DFT results

| Compound | Space group | System | Method | Remark | Result | experiment |
|---|---|---|---|---|---|---|
| Sn₃S₄Se₂ | - | 2D sheet | PBEsol | - | cell length a 3.699 Å; lattice parameter b 19.19 Å; ⟨dNN⟩ 2.595 Å; vertical distance between the top and bottom atoms 3.272 Å | - |
| C₁₄H₈N₂Se₃ | Pca2₁, no. 29 | at 8 GPa | HSE06+D3 | - | cell length a 13.93 Å; lattice parameter b 12.08 Å; lattice constant c 6.028 Å; volumetric mass density 2.888 g/cm3; ⟨dNN⟩ 1.237 Å; shortest N–neighbor distance in the first coordination shell 1.319 Å | C14H8N2Se3 (Pca21): a = 16.166, b = 12.751, c = 6.638 Å (296 K, diffraction, on the paper's own axes) |
| Cu₅Ta | P-62m, no. 189 | - | r2SCAN | - | cell length a 4.489 Å; lattice constant c 4.344 Å; volumetric mass density 10.92 g/cm3; ⟨dNN⟩ 2.577 Å | - |
| F | R-3m, no. 166 | at 4 GPa | HSE06+D3 | doubtful: two programs disagree under rVV10 | cell length a 2.860 Å; lattice constant c 10.24 Å; volumetric mass density 2.610 g/cm3; ⟨dNN⟩ 1.386 Å; shortest F–neighbor distance in the first coordination shell 1.386 Å; distance from fluorine to the furthest atom in its first coordination sphere 1.386 Å | F2 (solid) at ambient pressure: density = 1.9 g/cm³ |
| ordered In₀.₅GaAl₀.₅PN | P2, no. 3 | +1% uniaxial strain along [010] | r2SCAN | - | cell length a 5.075 Å; lattice parameter b 5.094 Å; lattice constant c 5.088 Å; volumetric mass density 4.688 g/cm3; ⟨dNN⟩ 2.106 Å; shortest P–neighbor distance in the first coordination shell 2.296 Å | - |
| YSc₃N₂ | P6₃/mmc, no. 194 | at 4 GPa | r2SCAN | - | cell length a 3.209 Å; lattice constant c 21.88 Å; volumetric mass density 4.285 g/cm3; ⟨dNN⟩ 2.375 Å; shortest Sc–neighbor distance in the first coordination shell 2.191 Å; distance from scandium to the furthest atom in its first coordination sphere 2.277 Å | - |
| Cs₂PoI₆ | Fm-3m, no. 225 | - | r2SCAN | - | cell length a 12.00 Å; volumetric mass density 4.750 g/cm3; ⟨dNN⟩ 3.284 Å; shortest I–neighbor distance in the first coordination shell 3.010 Å; distance from iodine to the furthest atom in its first coordination sphere 3.010 Å | a = 11.698 Å (cubic) |
| AgAuBr₅ | C2/m, no. 12 | -0.8% biaxial strain in the (100) plane | r2SCAN+D3(BJ) | - | cell length a 12.02 Å; lattice parameter b 5.104 Å; lattice constant c 7.718 Å; volumetric mass density 5.304 g/cm3; ⟨dNN⟩ 2.475 Å; shortest Au–neighbor distance in the first coordination shell 2.440 Å | - |
| InGa4Al2Sb7 | R3m | - | r2SCAN | - | cell length a 4.392 Å; lattice constant c 75.30 Å; volumetric mass density 5.149 g/cm3; ⟨dNN⟩ 2.672 Å; shortest In–neighbor distance in the first coordination shell 2.759 Å; distance from indium to the furthest atom in its first coordination sphere 2.826 Å | - |
| C₉H₄Cl₃IO | P-1, no. 2 | - | r2SCAN+D3(BJ) | - | cell length a 4.197 Å; lattice parameter b 10.34 Å; lattice constant c 13.11 Å; volumetric mass density 2.222 g/cm3; ⟨dNN⟩ 1.335 Å; shortest Cl–neighbor distance in the first coordination shell 1.720 Å | a = 4.266, b = 10.494, c = 13.381 Å (single crystal, 296 K, single-crystal X-ray diffraction, on the paper's own axes) |
| CuCo₃MoTa | R3m, no. 160 | - | r2SCAN | - | cell length a 4.718 Å; lattice constant c 11.97 Å; volumetric mass density 11.17 g/cm3; ⟨dNN⟩ 2.505 Å | - |
| Ru₈W | I4/mmm, no. 139 | - | r2SCAN | - | cell length a 8.089 Å; lattice constant c 3.800 Å; volumetric mass density 13.25 g/cm3; ⟨dNN⟩ 2.672 Å; shortest Ru–neighbor distance in the first coordination shell 2.660 Å; distance from ruthenium to the furthest atom in its first coordination sphere 2.728 Å | - |